- Cr2GaAs (P21, No. 4), under +6.75% shear between [100] and [010]: r2SCAN magnetic moment 0.9 μB per atom
- NbRu2 (Fd-3m): PBEsol lattice constant a 7.137 Å, density 10.78 g/cm³, mean distance to the nearest neighbour 2.668 Å
- LiAgCl2 (P4/mmm): PBEsol elastic Debye temperature 226.5 K
- Ca2ZrTiO6 (P4/mmm, No. 123), with the lattice vectors of Sr2ZrTiO6: PBE shear modulus (Hill average) 84.49 GPa, Young's modulus (Hill average) 211.5 GPa, elastic constant C11 252.1 GPa, elastic constant C12 104.7 GPa, elastic constant C13 71.63 GPa
- Hf3NbO8 (Pm-3m), +3% biaxial strain in the (001) plane: PBE (remark: doubtful: the average over energy may be far from the value at the Fermi level itself, and can even change the other way) density of states within about 0.4 eV of the Fermi level 0.332 states/eV per atom
- In2GaAl2P5 (R3m, No. 160): r2SCAN (remark: without LO-TO splitting) highest zone-center phonon 460 cm⁻¹
- LiOsO3 (R-3c, No. 167): PBEsol lattice constant a 5.091 Å, lattice constant c 13.01 Å, density 8.365 g/cm³, mean distance to the nearest neighbour 1.910 Å; vs lab value: a = 5.064, c = 13.211 Å (300 K, neutron powder diffraction)
- Li2CuClBr2 (P3m1, No. 156): PBE+D3(BJ) (remark: doubtful) hole mass (harmonic mean over directions) 2.107 m_e
- GeZrO4 (Pmmn, No. 59): HSE06@PBE calculated smallest direct gap 2.812 eV
- PbGeAs2 (R3m, No. 160): rSCAN density of states within about 0.2 eV of the Fermi level 0.099 states/eV per atom
- NbMoAl10 (R-3, No. 148), under uniaxial strain of -2% in the [0001] direction: PET-OMat-S (machine-learned potential) energy relative to the unstrained cell 3.467 meV/atom, uniaxial stress, positive in tension -3.483 GPa
- AgAlTe2 (Amm2, No. 38): r²SCAN+D3(BJ)-ATM volume 27 Å³ per atom; vs lab value: AgAlTe2 (I-42d): volume 29.31 Å³/atom (diffraction)
- Ta2Nb4O15 (Cm, No. 8): r2SCAN hole mass (harmonic mean over directions) 2.004 m_e
- TiAl (P-6m2): LDA density of states within about 0.2 eV of the Fermi level 1.208 states/eV per atom, mean Fermi velocity 3.020 10⁵ m/s, largest spin moment on one atom 0.000 μB, energy relative to the CuPt type structure -62.40 meV/atom
- Pb8SSe7 (Pmmm, No. 47): r²SCAN+rVV10 (remark: doubtful) electron effective mass 0.15 electron masses
- sellaite (MgF2): PBE+U volume 11 Å³ per atom; vs lab value: volume 10.87 Å³/atom (diffraction)